DFT results

C<sub>8</sub>H<sub>8</sub>BrNSe<sub>2</sub> (P2<sub>1</sub>)
functional: HISS
remark: doubtful
hole mass (harmonic mean over directions): 3.012 m_e

TiV<sub>5</sub> (Cmmm)
functional: HSE06
density of states within about 0.2 eV of the Fermi level: 1.090 states/eV per atom

SnGeSi8 (Imm2), +2% uniaxial strain along [001]
functional: SCAN+rVV10
energy relative to the unstrained cell: 3.263 meV/atom
uniaxial stress, positive in tension: 2.471 GPa

Ba2NiZn3Si2 (P3m1)
functional: PBEsol
bulk modulus: 55 GPa

Al<sub>4</sub>As<sub>4</sub>SeZn (R3m)
functional: optB86b-vdW
volume: 23.2 Å³ per atom

MgSb<sub>4</sub>Sr<sub>4</sub>Zn (Cm), -1.5% biaxial strain in the (001) plane
functional: r2SCAN
hole mass (harmonic mean over directions): 0.312 m_e
energy relative to the unstrained cell: 3.358 meV/atom
mean in-plane stress, positive in tension: -1.064 GPa

WO2 (I41/amd)
functional: PBEsol
volume: 10.7 Å³ per atom
measured: WO2 (P21/c): volume = 11.09 Å³/atom (diffraction)

Co<sub>4</sub>Fe<sub>5</sub>Pt (P4/mmm)
functional: EAM (force field)
remark: doubtful: it relaxed to a cell whose proportions differ from the given one's by over 8%
volume: 11.5 Å³ per atom

NiPd<sub>2</sub>Sn<sub>4</sub> (Cm)
functional: HSE06
remark: doubtful: it includes the strain energy of another functional's geometry
energy of formation: -0.45 eV per atom

Bi<sub>5</sub>Ca<sub>2</sub>In (I4/mmm)
functional: r2SCAN
density of states within about 0.2 eV of the Fermi level: 0.517 states/eV per atom

Mn5Ir4 (I4/mmm), at 12 GPa
functional: v2-sregTM
remark: not the ground state
density of states within about 0.2 eV of the Fermi level: 1.062 states/eV per atom
spin polarisation near the Fermi level: -0.15 %
largest spin moment on one atom: 2.101 μB

BaCu<sub>2</sub>Si<sub>2</sub>Y (P-3m1)
functional: LDA
energy of formation: -0.52 eV per atom

PbSn2ZnS4 (P2/m)
functional: vdW-DF-C09
density of states within about 0.2 eV of the Fermi level: 0.059 states/eV per atom

CaNi<sub>2</sub>O<sub>4</sub>Sb<sub>2</sub>Se<sub>2</sub> (I4/mmm), -2.4% uniaxial strain along [110]
functional: r2SCAN+rVV10
mean transverse strain: 0.591 %

S<sub>3</sub>SeV<sub>2</sub> (P3m1), on the lattice of Cr2S3Se
functional: r2SCAN+rVV10
density of states within about 0.2 eV of the Fermi level: 0.181 states/eV per atom
spin polarisation near the Fermi level: -37.08 %
largest spin moment on one atom: 0.927 μB

TiGe (Cmmm)
functional: r2SCAN
volume: 16.0 Å³ per atom

Al<sub>3</sub>CoNi<sub>2</sub>Ru<sub>2</sub> (R3m)
functional: PET-OMat-S (machine-learned potential)
shear modulus (Hill average): 71.88 GPa
Young's modulus (Hill average): 190.5 GPa
elastic constant C11: 313.1 GPa
elastic constant C12: 131.1 GPa
elastic constant C13: 103.2 GPa
elastic constant C33: 335.2 GPa

CsCl-type AgCd, +1.5% biaxial strain in the (001) plane
functional: SCAN
calculated band gap: 0.00 eV
measured: unstrained AgCd (Pm-3m): band gap = 0 eV (metallic, no gap)

C<sub>3</sub>HfNTa<sub>4</sub> (Cm), +0.5% uniaxial strain along [100]
functional: r2SCAN
reflectance at 589 nm: 59.12 %
refractive index at 589 nm: 3.284
extinction coefficient at 589 nm: 3.712
refractive index at 193 nm: 2.138
extinction coefficient at 193 nm: 1.829

potassium hypomanganate (I-42m)
functional: TM
mean electron mass: 2.34 electron masses

YCr2Ge2 (I4/mmm)
functional: r2SCAN
volume: 18.1 Å³ per atom

LaMn<sub>2</sub>NSi (Cmcm), +0.75% uniaxial strain along [100]
functional: r2SCAN
volume: 16.1 Å³ per atom

AgHgRbS<sub>2</sub> (I-4m2)
functional: PET-OMAD-S (machine-learned potential)
elastic constant C44: 7.50 GPa
Poisson's ratio (Hill average): 0.327
longitudinal speed of sound in a polycrystal: 2.660 km/s
transverse speed of sound in a polycrystal: 1.349 km/s
elastic Debye temperature: 155.7 K

FeHfIr<sub>2</sub> (P4/mmm)
functional: LDA
net moment: 0.38 μB per atom

S<sub>4</sub>SeSr<sub>3</sub>TeZn<sub>3</sub> (C2)
functional: PET-MAD-S 1.6 (machine-learned potential)
bulk modulus: 57 GPa

FeRh<sub>2</sub>Zn (P4/mmm)
functional: PET-OMat-S (machine-learned potential)
elastic constant C44: 94.66 GPa
Poisson's ratio (Hill average): 0.309
longitudinal speed of sound in a polycrystal: 5.323 km/s
transverse speed of sound in a polycrystal: 2.801 km/s
elastic Debye temperature: 389.8 K

zirconium triselenide (Cmcm)
functional: GFN1-xTB (tight binding)
volume: 22.1 Å³ per atom
measured: ZrSe3 (P21/m): volume = 23.89 Å³/atom (diffraction)

AsPSb<sub>2</sub>Y<sub>4</sub> (P2/m)
functional: HSE06
density of states within about 0.2 eV of the Fermi level: 0.086 states/eV per atom

KLaIn2Cl6 (R3)
functional: AM05
energy of formation: -1.71 eV per atom

Ca<sub>2</sub>Ga<sub>3</sub>LaPdPt<sub>2</sub> (Amm2), at 3 GPa
functional: rVV10
volume: 20.7 Å³ per atom

SrCaIrRh3 (R3m), +1% biaxial strain in the (11-20) plane
functional: PBEsol+DMFT
largest lasting moment of a d shell in the paramagnet: 0.130 μB
largest instantaneous moment of a d shell: 1.177 μB
mass enhancement of the quasiparticles: 1.169

AlGePtY (Cmcm)
functional: r2SCAN
volume: 19.3 Å³ per atom